Computed values

- Zn<sub>4</sub>GeSiO<sub>8</sub> (space group No. 82): GGA-PBEsol K<sub>0</sub> 130 GPa
- HfGeSiN<sub>4</sub> (space group No. 24): GGA-PBEsol calculated energy gap 2.7 eV
- HgPb2Sn (space group Cm): GGA-PBEsol min. Pb–1NN distance 3.204 Å, maximum distance from Pb to its first-shell neighbors 3.536 Å
- InGa<sub>3</sub>O<sub>6</sub> (space group No. 146), +2% biaxial strain in the (0001) plane: GW (G0W0 from PBE) calculated minimum direct band gap 3.453 eV [expt.: In0.5Ga1.5O3 (alloy, monoclinic beta-Ga2O3 type (dominant), C2/m): band gap 4.55 eV (film)]
- W2S3Se, sheet, +0.5% uniaxial strain in its plane, at right angles to a shortest lattice vector: GGA-PBEsol strain energy 0.268 meV per atom, 2D uniaxial stress σ (positive in tension) 0.702 N/m
- CO<sub>2</sub> (carbon dioxide) (space group No. 180): HSE06@PBE calculated minimum direct band gap 8.803 eV
- Ba3Ti2SnO9 (space group Pmm2), +4.5% uniaxial strain along [010], other dimensions held: rigid-ion Morse (force field) (remark: doubtful) strain energy 17.75 meV per atom, uniaxial tensile stress (negative in compression) 8.850 GPa
- WMo3S8 (space group Pmm2): GFN1-xTB (tight binding) (remark: doubtful: it relaxed to a cell whose proportions differ from the given one's by over 8%) hole effective mass m<sub>h</sub>* harmonically averaged over directions 0.941 m_e, Hill shear modulus 27.97 GPa, VRH Young's modulus 71.92 GPa, Poisson's ratio (Voigt–Reuss–Hill average) 0.285
- Cd<sub>3</sub>Hg<sub>2</sub>Te<sub>5</sub> (space group No. 160): GGA-PBE K<sub>0</sub> 35 GPa
- SnSb (space group P4/mmm), +0.75% uniaxial strain along [110]: PET-OMAD-S (machine-learned potential) (remark: without LO-TO splitting) highest Γ-point phonon frequency 122 1/cm
- In<sub>4</sub>PSb<sub>3</sub> (space group No. 8): PET-OMAD-S (machine-learned potential) (remark: without LO-TO splitting) highest Γ-point phonon frequency 279 1/cm
- HfZr<sub>2</sub>TiSe<sub>8</sub> (space group No. 115): GGA-PBE (remark: without LO-TO splitting) highest Γ-point phonon frequency 230 1/cm
- InVO<sub>4</sub> (indium vanadate) (space group No. 65), on the lattice of GaVO4: GGA-PBE electron effective mass 0.90 m_e
- SrMg<sub>2</sub>Bi<sub>2</sub> (space group No. 164), on the lattice of CaMg2Bi2: GGA-PBEsol hole effective mass m<sub>h</sub>* harmonically averaged over directions 0.105 m_e
- CoCuGeSi (space group No. 26), -1.2% uniaxial strain along [010]: GGA-PBEsol mean atomic volume 13 Å³ per atom
- B2 RuTa: r²SCAN mean atomic volume 16 Å³ per atom [expt.: volume 16.19 Å³/atom (diffraction)]
- HfTi3O8 (space group Immm): GGA-PBE a-axis length 6.075 Å, b-axis lattice constant 6.622 Å, c-axis lattice parameter 6.672 Å, crystallographic density D<sub>x</sub> 5.569 g/cc, mean nearest-neighbour distance 1.975 Å
- CaCl<sub>2</sub> (calcium chloride) (space group No. 225), +2% biaxial strain in the (001) plane: PBE+D4 mean atomic volume 26 Å³ per atom [expt.: unstrained CaCl2 (Pnnm): volume 28.09 Å³/atom (diffraction)]
- CdZnSSe (space group No. 160), -0.5% biaxial strain in the (0001) plane: PBEsol+U calculated energy gap 0.7 eV [expt.: Cd0.5Zn0.5S0.5Se0.5 (wurtzite, P63mc): band gap 2.45 eV (film, 300 K, optical transmission)]
- Mg<sub>3</sub>Si<sub>2</sub>GeN<sub>6</sub> (space group No. 157): HSE calculated minimum direct band gap 2.281 eV
- NiCuSi<sub>2</sub> (space group No. 31): PET-OMat-S (machine-learned potential) formation enthalpy -0.2 eV atom⁻¹
- Ba<sub>3</sub>HfNb<sub>2</sub>O<sub>9</sub> (space group No. 123): r²SCAN formation enthalpy -3.4 eV atom⁻¹
- TiSiO<sub>4</sub> (titanium orthosilicate) (space group No. 65), +1.6% biaxial strain in the (001) plane, other dimensions held: GGA-PBE lowest ω<sub>opt</sub>(Γ) (< 0 if imaginary) -103.9 1/cm
- ZnSiN<sub>2</sub> (zinc silicon nitride) (space group No. 14), at 5 GPa: PET-OMat-S (machine-learned potential) mean atomic volume 11 Å³ per atom